DFT results

Within DFT-HSE06, InZn2Ni6Sc3 in Immm is found to have an average volume per atom of 14.1 Å3/atom.

Within PET-MAD-S 1.6 (machine-learned potential), Zn3Ca2SrBa6 in Cmm2 ((001) biaxial strain, ε = +3%) is found to have an elastic strain energy of 7.143 meV atom⁻¹ and an average in-plane stress (tensile positive) of 0.819 GPa.

Measurements on unstrained HfO2 (phase not stated) find a smallest direct gap of 5.9 eV. Within MS-B86bl, cotunnite hafnium oxide ((001) biaxial strain, ε = -2.4%) is found to have a computed E_g (direct) of 3.633 eV.

V2MoO8 in Cmm2 was studied in DFT-PBEsol, where its frequency of the lowest Γ-point optical mode (negative values denote imaginary frequencies) equals -121.3 1/cm.

Measurements on MgGeN2 (Pna21) find a band gap of 4.28 eV (film, optical transmittance). Within AM05, MgGeN2 in R-3m (-1.5% biaxial strain in the (10-10) plane) is found to have a computed E_g (direct) of 3.066 eV.

BaFe2PAs in I4mm (+1.5% uniaxial strain along [100]) was studied in DFT-PBEsol (remark: without LO-TO splitting), where its highest Γ-point phonon frequency equals 422 1/cm.

Au2SrGeS2Se2 in C2 was studied in DFT-PBEsol, where its ρ_calc equals 6.470 g/cc, its mean nearest-neighbour (NN) spacing equals 2.394 Å, its a-axis lattice constant equals 9.830 Å, its b lattice parameter equals 8.192 Å, its unit-cell edge length c equals 6.458 Å and its angle between the a and c axes of the conventional cell equals 130.0 degrees.

Within DFT-PBEsol, MgHg2BeZn2S6 in Cm is found to have a reciprocal of the direction-averaged inverse hole effective mass of 0.418 mₑ, an arithmetic mean of the Voigt and Reuss shear moduli of 25.63 GPa, a VRH Young's modulus of 68.40 GPa, a highest Γ-point phonon frequency of the simulation cell of 536.1 1/cm, a MgHg2Zn3S6–MgHg2Be3S6 mixing energy (Cm endmembers as reference) of 9.824 meV atom⁻¹ and a Poisson's ratio (Voigt–Reuss–Hill average) of 0.334.

TiLiNO in P-6m2 (in the LiHfNO lattice) was studied in DFT-HSE06, where its computed bandgap energy equals 1.48 eV.

Within DFT-r2SCAN, Ta2Nb2CN in P3m1 (-2% biaxial strain in the (0001) plane) is found to have an average volume per atom of 13.4 Å3/atom.

Within DFT-HSE06, CdBa2 in C2/m is found to have a density of states within about 0.4 eV of the Fermi energy of 0.879 states/eV per atom and a highest Γ-point phonon frequency of the simulation cell of 84.39 1/cm.

NiRh in P4/mmm was studied in DFT-PBEsol, where its density of states within about 0.2 eV of the Fermi energy equals 1.649 states/eV per atom, its Fermi-surface average of v_F equals 3.115 10⁵ m/s, its polarization-averaged intraband plasma energy equals 7.287 eV, its Drude ħω_p (ab-plane component) equals 7.379 eV, its ħω_p,c equals 7.098 eV and its bulk resistivity × MFP, directional mean equals 4.138 10⁻¹⁶ Ω m².